Simulation summary

formula	symmetry	system	method	remark	result	experiment
trigonal Ti2Cd4N	P-3m1	-	r²SCAN	-	average surface energy of the equilibrium crystal shape 0.89 J/m²; dominant facet family's share of the equilibrium crystal shape (ECS) area 41 %; flatness of the equilibrium crystal habit 1.64; elongation of the Wulff polyhedron 1; sphericity of the Wulff shape 0.85; energy of formation of a 5 nm nanocrystal -0.517 eV atom⁻¹	-
orthorhombic CsLaMgTe3	Cmcm	-	HSE06	-	theoretical energy gap 2.6 eV	-
hexagonal CaRe9Ru50	P-62m	-	r²SCAN	-	V/N 14 Å^3/atom	-
rhombohedral PaOF3(01-12) slab	R-3c	-	r2SCAN+rVV10	-	surface energy 0.7 J/m²	-
rhombohedral magnesium titanium phosphate(01-12) slab	R-3	-	r²SCAN	may be polar	surface energy 1.0 J/m²	-
O3-sodium cobalt oxide	R-3m	-	HSE06	-	theoretical minimum vertical gap between the valence and conduction bands 4.25 eV; mass per unit volume 5.11 g/cc; energy above the convex hull of competing phases -70 meV atom⁻¹	-
Sm4(HO2)(SeO4)4(OH)3	P1	-	HSE06	4f levels left out	theoretical minimum vertical gap between the valence and conduction bands 4.54 eV; theoretical SOC-corrected band gap 4.46 eV	-
hexagonal Ca5Sb3	P63/mcm	-	r²SCAN	-	V/N 31 Å^3/atom	volume 31.02 Å³/atom (diffraction)
cubic In3(PO4)2	I-43d	-	r²SCAN	-	formation enthalpy -2.1 eV atom⁻¹	-
monoclinic YSnF7	P21	-	r²SCAN	-	electron density-of-states effective mass 0.85 m_0; hole DOS mass 13.73 m_0; smallest vertical gap to the next band up among states near the conduction band edge 0.79 eV; minimum directional electron effective mass 0.82 m_0; effective electron mass m_n* in the direction of largest mass 1.00 m_0; energy separation between the CBM and the opposite-spin conduction band edge 0.00 eV	-
monoclinic HfVO5(011) slab	P2/c	on: anion	r2SCAN+U	-	adsorption energy of atomic hydrogen on a surface anion -2.80 eV	-
chalcopyrite lithium gallium telluride	-	-	the study of doping limits (r2SCAN+rVV10, against HSE06's band edges)	-	E_C − E_F at the n-type doping limit 0.90 eV	-
rhombohedral Na3V4B10F2	R-3m	-	r²SCAN	-	mass per unit volume 4.06 g/cc; energy above the convex hull of competing phases 32 meV atom⁻¹; cohesive energy per atom 5.60 eV atom⁻¹; density of states at the Fermi level 0.24 per eV per atom	-
triclinic Fe2GaV3O12	P-1	-	r2SCAN+U	-	incompressibility 99 GPa	-
Zr3Fe4Ge2Si2	Immm	-	r²SCAN	-	mass per unit volume 6.96 g/cc; energy above the convex hull of competing phases 10 meV atom⁻¹; cohesive energy per atom 5.38 eV atom⁻¹; density of states at the Fermi level 0.51 per eV per atom	-
Ta14N14H	P-6	-	r²SCAN	-	V/N 11 Å^3/atom	-
litharge (lead(II) oxide)	-	-	HSE06	-	theoretical energy gap 1.9 eV	band gap 1.8 eV (tetragonal alpha-PbO (litharge), single crystal, reflectivity)
ZnH(OH)	Pnma	(010) surface	r²SCAN	-	surface energy 0.4 J/m²	-
triclinic Ni13Pd2(100) slab	P-1	-	r²SCAN	-	surface energy 2.1 J/m²	-
Ti6PoS14	R-3	-	HSE06+D3	-	magnetic moment per atom 0.0 Bohr magnetons per atom	-
triclinic GdHf3Ti8O23F	P1	-	HSE06	-	theoretical minimum vertical gap between the valence and conduction bands 4.93 eV	-
NiAs-type magnesium telluride	P63/mmc	-	r2SCAN+rVV10	-	incompressibility 52 GPa	-
Fe17Pt2	I4/mmm	-	r²SCAN	-	formation enthalpy -0.1 eV atom⁻¹	-
Zn2ScAlO5	P63/mmc	-	r²SCAN	-	V/N 11 Å^3/atom	-